1. Fe3Co2 (space group C2/m, monoclinic), biaxially strained by -1% in the (010) plane: DFT-PBE N(E) within ~0.2 eV of EF 0.651 states/eV per atom, spin polarization near the Fermi level -55.77 %, maximum atom-resolved spin moment 2.602 Bohr magnetons, energy relative to the unstrained structure 2.010 meV atom⁻¹, mean biaxial stress (tension positive) -2.457 GPa
2. RhCo (space group R-3m), +3% biaxial strain in the (0001) plane, other dimensions held: DFT-PBE N(E) within ~0.2 eV of EF 1.519 states/eV per atom, mean Fermi speed 3.308 10⁵ m/s, spin polarization near the Fermi level -41.30 %, maximum atom-resolved spin moment 1.967 Bohr magnetons, energy relative to the unstrained structure 33.23 meV atom⁻¹, mean biaxial stress (tension positive) 12.95 GPa
3. fluorite-type LaH2 (space group Fm-3m): DFT (LDA) N(E) within ~0.2 eV of EF 0.314 states/eV per atom, mean Fermi speed 5.121 10⁵ m/s, GH 32.17 GPa, isotropic Young's modulus in the Voigt–Reuss–Hill (VRH) scheme 83.67 GPa, single-crystal elastic constant C11 93.87 GPa, single-crystal elastic constant C12 57.93 GPa
4. MgFeSn2H6 (space group Amm2): DFT-PBEsol N(E) within ~0.2 eV of EF 0.278 states/eV per atom, spin polarization near the Fermi level -34.90 %, maximum atom-resolved spin moment 1.590 Bohr magnetons
5. TaCu (space group R-3m, rhombohedral), biaxially strained by +2.25% in the (0001) plane: WC N(E) within ~0.2 eV of EF 0.764 states/eV per atom, mean Fermi speed 5.035 10⁵ m/s
6. Mo2GaC MAX phase, +2.4% biaxial strain in (0001), no Poisson relaxation: DFT-r2SCAN N(E) within ~0.2 eV of EF 0.569 states/eV per atom
7. VOCl (space group Pmmn, orthorhombic), biaxially strained by -1.6% in the (001) plane: rev-vdW-DF2 N(E) within ~0.2 eV of EF 0.816 states/eV per atom, spin polarization near the Fermi level 100 %, maximum atom-resolved spin moment 1.868 Bohr magnetons, energy relative to the unstrained structure 4.654 meV atom⁻¹, mean biaxial stress (tension positive) -2.828 GPa; vs lab value: VOCl (Pmmn): ordered moment 1.3 μB (for V, roughly, at 2 K, by neutron diffraction, on a powder)
8. MnP-type NiSi (space group Pnma): DFT-PBE N(E) within ~0.2 eV of EF 0.251 states/eV per atom
9. Co3PtGeSi3 (space group R3), -1.2% biaxial strain in the (0001) plane: DFT-PBE N(E) within ~0.2 eV of EF 0.451 states/eV per atom, energy relative to the unstrained structure 3.349 meV atom⁻¹, mean biaxial stress (tension positive) -3.774 GPa
10. GePb3C3Sn (space group Pm, monoclinic): LAK N(E) within ~0.2 eV of EF 0.150 states/eV per atom
11. CdSiCS (space group P3m1): BLYP N(E) within ~0.2 eV of EF 0.426 states/eV per atom, mean Fermi speed 2.837 10⁵ m/s
12. Al2CoCu (space group P4/mmm, tetragonal), +2.4% axial strain in the [110] direction: DFT-PBEsol N(E) within ~0.2 eV of EF 0.531 states/eV per atom, mean Fermi speed 4.233 10⁵ m/s, energy relative to the unstrained structure 4.103 meV atom⁻¹, uniaxial stress σ (positive in tension) 4.413 GPa
13. Si2SeCTe5 (space group P3m1): DFT-r2SCAN N(E) within ~0.2 eV of EF 0.118 states/eV per atom
14. Ca2TiCrO6 (space group P4/mmm): PW91 N(E) within ~0.2 eV of EF 0.313 states/eV per atom, spin polarization near the Fermi level 95.48 %, maximum atom-resolved spin moment 1.776 Bohr magnetons
15. LaRu2Ge2 (space group I4/mmm, tetragonal): DFT-PBE N(E) within ~0.2 eV of EF 0.476 states/eV per atom
16. WPt (space group P4/mmm, tetragonal), -1.5% axial strain in the [110] direction: optB88-vdW N(E) within ~0.2 eV of EF 0.723 states/eV per atom, mean Fermi speed 4.594 10⁵ m/s, energy relative to the unstrained structure 2.297 meV atom⁻¹, uniaxial stress σ (positive in tension) -3.009 GPa